{"formula": "erbium orthotantalate", "sg": "I4̄m2, no. 119", "xc": "GGA-PBEsol", "total magnetic moment per atom [μ_B/atom]": 0.50}
{"formula": "BeY₂As₂Te", "sg": "P6̄m2, no. 187", "case": "constrained to the BeLa₂As₂Te lattice", "xc": "GGA-PBEsol", "reciprocal of the direction-averaged inverse hole effective mass [m_e]": 0.324}
{"formula": "VNbS₄", "sg": "P6̄m2, no. 187", "case": "(0001) in-plane biaxial strain of -2.4%", "xc": "vdW-DF-cx", "density of states within about 0.2 eV of the Fermi energy [states/eV per atom]": 0.621, "electron spin polarization in an energy window around EF [%]": -14.50, "maximum spin magnetic moment on a single atom [μ_B]": 0.927}
{"formula": "TiAg", "sg": "Pm3̄m, no. 221", "case": "constrained to the LuAg lattice", "xc": "GGA-PBE", "total magnetic moment per atom [μ_B/atom]": 0.65}
{"formula": "BaSrRu2O6", "sg": "Amm2", "case": "+1% uniaxial strain along [100]", "xc": "GGA-PBE", "longest center-to-vertex distance in the O coordination polyhedron [angstrom]": 2.069, "average strain perpendicular to the loading direction [%]": -0.320}
{"formula": "NiAs-type TiTe", "sg": "P63/mmc", "xc": "LDA", "average volume per atom [Å³ per atom]": 20.2, "experiment": "volume = 20.34 Å³/atom (diffraction)"}
{"formula": "NiZnSb", "sg": "F-43m", "xc": "LDA", "density of states within about 0.2 eV of the Fermi energy [states/eV per atom]": 0.352, "average band velocity magnitude at EF [10⁵ m/s]": 8.945}
{"formula": "rock-salt YBi", "sg": "Fm-3m", "xc": "r²SCAN", "average volume per atom [Å³ per atom]": 31.6}
{"formula": "3C-germanium carbide", "xc": "HSE", "remark": "doubtful: the pseudopotential, basis or grid may have caused an error", "calculated minimum direct band gap [eV]": 5.234}
{"formula": "AsAl₂BN₄", "sg": "Pm, no. 6", "case": "+1.5% equibiaxial strain in (001), other strain components zero", "xc": "GGA-PBE", "reciprocal of the direction-averaged inverse hole effective mass [m_e]": 1.344, "energy relative to the unstrained structure [meV/atom]": 6.451, "average in-plane stress (σxx + σyy)/2 (tensile > 0) [GPa]": 7.025}
{"formula": "ordered Ge₁.₅Si₁.₅N₄", "sg": "P31c, no. 159", "case": "(0001) in-plane biaxial strain of +1%", "xc": "MACE-MPA-0 (machine-learned potential)", "energy relative to the unstrained structure [meV/atom]": 2.679, "average in-plane stress (σxx + σyy)/2 (tensile > 0) [GPa]": 3.649}
{"formula": "AlB₃N₄", "sg": "Pmm2, no. 25", "xc": "GGA-PBEsol", "remark": "doubtful: it includes the strain energy of another functional's geometry", "E_form [eV atom⁻¹]": -0.90}